With GGA-PBEsol, we obtain for LaAg4 (I4/mmm) a near-Fermi-level density of states (DOS, window half-width ≈ 0.4 eV) of 0.433 states/eV per atom and a highest Γ-point phonon frequency of the simulation cell of 205.0 cm⁻¹.
Calculations on W3VSi2C6 (P3m1) with PBEsol+DMFT yield a largest persistent d-electron local moment in the paramagnet of 0.204 Bohr magnetons, a maximum instantaneous local moment of a d shell of 1.714 Bohr magnetons and a quasiparticle mass enhancement of 1.071.
With EAM (force field), we obtain for ZrTaWMo (Pm) a softest optical mode frequency at q = 0 (negative if unstable) of 89.93 cm⁻¹.
With LDA, we obtain for K2AgF5 (P4/mmm) a Debye temperature Θ_D from the average sound velocity of 209.7 K.
Calculations on Sn3Ge2SiN8 (R3m) (at 6 GPa) with r²SCAN yield a softest optical mode frequency at q = 0 (negative if unstable) of 98.15 cm⁻¹, an average lattice thermal conductivity at 300 K of 26.24 W m-1 K-1, a phonon thermal conductivity perpendicular to the c-axis at 300 K of 24.63 W m-1 K-1, a lattice thermal conductivity κ_L along c at 300 K of 29.47 W m-1 K-1 and a directionally averaged lattice thermal conductivity at 300 K without isotope scattering of 27.41 W m-1 K-1.
Calculations on CdHg3Te4 (I-42m) with r²SCAN (remark: without LO-TO splitting) yield a highest phonon wavenumber at q = 0 (without LO–TO splitting) of 147 cm⁻¹.
With mBEEF, we obtain for Ca2AuN (R3m) a formation energy per atom of -0.8 eV atom⁻¹.
Calculations on Mg3Cd2ZnS6 (P3m1) with GGA-PBEsol yield a V/N of 23 Å^3/atom.
With r²SCAN, we obtain for Ba2MnZn2As2O2 (I4/mmm) a cell length a of 4.222 angstrom, a D_calc of 6.138 g/cm³ and an average nearest-neighbor distance of 2.458 angstrom. Experiment gives Ba2MnZn2As2O2 (I4/mmm) a = 4.234 Å.
With GGA-PBEsol, we obtain for Y2InS (R-3m) a V/N of 24 Å^3/atom.
Calculations on Sc8Zr2MgZn (I4/mmm) with MACE-MPA-0 (machine-learned potential) yield a second-order elastic constant C44 of 46.81 GPa, a ν (Hill average) of 0.245, a longitudinal sound velocity v_l (polycrystalline) of 4.912 km s⁻¹, a v_t (polycrystal) of 2.853 km s⁻¹ and a Debye temperature Θ_D from the average sound velocity of 330.5 K.
With HSE, we obtain for Rh2Cu3 (I4/mmm) (remark: doubtful) a V/N of 13 Å^3/atom.
With DSH, we obtain for tetragonal lead(II) titanate a calculated electronic band gap of 3.6 eV.
With HSE, we obtain for CaSnS2 (P4/mmm) a formation energy per atom of -1.3 eV atom⁻¹.
Calculations on Co2HfSi2 (I4/mmm) (ε_biax = -2% in the (110) plane) with PET-OMat-S (machine-learned potential) (remark: without LO-TO splitting) yield a highest phonon wavenumber at q = 0 (without LO–TO splitting) of 545 cm⁻¹.
With HSE, we obtain for CaIr2SiGe (I4mm) (ε_biax = +2% in the (100) plane, all other strains zero) a calculated electronic band gap of 0.0 eV.